Ti₂MoCo₄Al (No. 123) (j: 0.0, double counting: fixed, bands: pbesol, kelvin: 600) was studied in PBEsol+DMFT at 600 K with J = 0 eV and a fixed double counting, paramagnetic, where its paramagnetic DMFT band gap equals 0.0 eV, its effective mass enhancement from dynamical mean-field theory equals 1.36, its DMFT Sommerfeld coefficient Cel/T per formula unit equals 45.0 mJ/(mol K²), its largest long-lived local moment of the paramagnet along a single axis from dynamical mean-field theory equals 0.22 μB and its maximum instantaneous local moment along a single axis (DMFT) equals 1.62 μB. Within DFT (r2SCAN), Hf₁₀Rh₄Zn (No. 139) is found to have a magnetic moment per atom of 0.0 Bohr magnetons per atom. Na₂Sr₉Ni₄O₁₈ (No. 150) was studied in DFT (r2SCAN), where its density equals 5.23 g/cm³, its E_hull (compound itself excluded from the hull) equals 11 meV per atom and its atomisation energy per atom equals 4.88 eV atom⁻¹. Ni₂Sb₂Se₅ (No. 12) was studied in r2SCAN+rVV10, where its calculated smallest direct band-gap energy Eg,dir equals 0.32 eV. Within DFT (r2SCAN), Fe₁₆Al₄Ge₃O₃₂ (No. 1) is found to have a magnetic moment per atom of 1.1 Bohr magnetons per atom. Within DFT (r2SCAN), LiAsF6 (R-3) is found to have a cell volume per atom of 12 Å3/atom. Within DFT (r2SCAN), Hf₂Si₃ (No. 59) is found to have an E_f of -0.7 eV atom⁻¹. GeSiN₂S (No. 2) was studied in r2SCAN+rVV10, where its density equals 3.59 g/cm³, its E_hull (compound itself excluded from the hull) equals 144 meV per atom and its atomisation energy per atom equals 4.96 eV atom⁻¹. Within PET-MAD, harmonic, on a structure that the potential relaxed and DFT didn't, RhOSe (Pnma) is found to have a wavenumber of the lowest-lying q = 0 optical phonon computed with an ML potential (negative for an unstable mode) of 38 cm^-1, a highest zone-centre mode wavenumber from an ML force field neglecting LO/TO splitting of 567 cm^-1, a lowest vibrational wavenumber among modes that double the unit cell (machine-learned force field, negative when imaginary) of 22 cm^-1, an imaginary soft-mode frequency from an ML potential (most negative value, 0 if none) of 0 cm^-1, an upper limit of the phonon spectrum predicted by an ML potential of 567 cm^-1 and a mean phonon frequency ⟨ω⟩ (MLIP) of 277 cm^-1. Within r2SCAN+rVV10, Y₂PtSe₄ (No. 2) is found to have an E_f of -1.6 eV atom⁻¹. Within derived from a Pourbaix diagram (r2SCAN, with tabulated energies of ions and oxides), Fe₈AsS₇ (No. 99) is found to have a maximum aqueous decomposition free energy per iron atom between −0.2 and 0.2 V at pH 0 of 1.03 eV. Au₂Al₃Si₅ (No. 11) was studied in DFT (r2SCAN), where its E_f equals -0.2 eV atom⁻¹. Within hybrid DFT (HSE06), NiGe₂O₅ (No. 2) is found to have a calculated band gap of 4.2 eV. Fe₃CrO₆ (No. 8) was studied in r2SCAN+U, where its K0 equals 166 GPa. SnNbF₆ (No. 64) was studied in HSE06+D3, where its calculated band gap equals 3.7 eV. Within DFT (r2SCAN), AcBiThO₆ (No. 44) is found to have a cell volume per atom of 15 Å3/atom.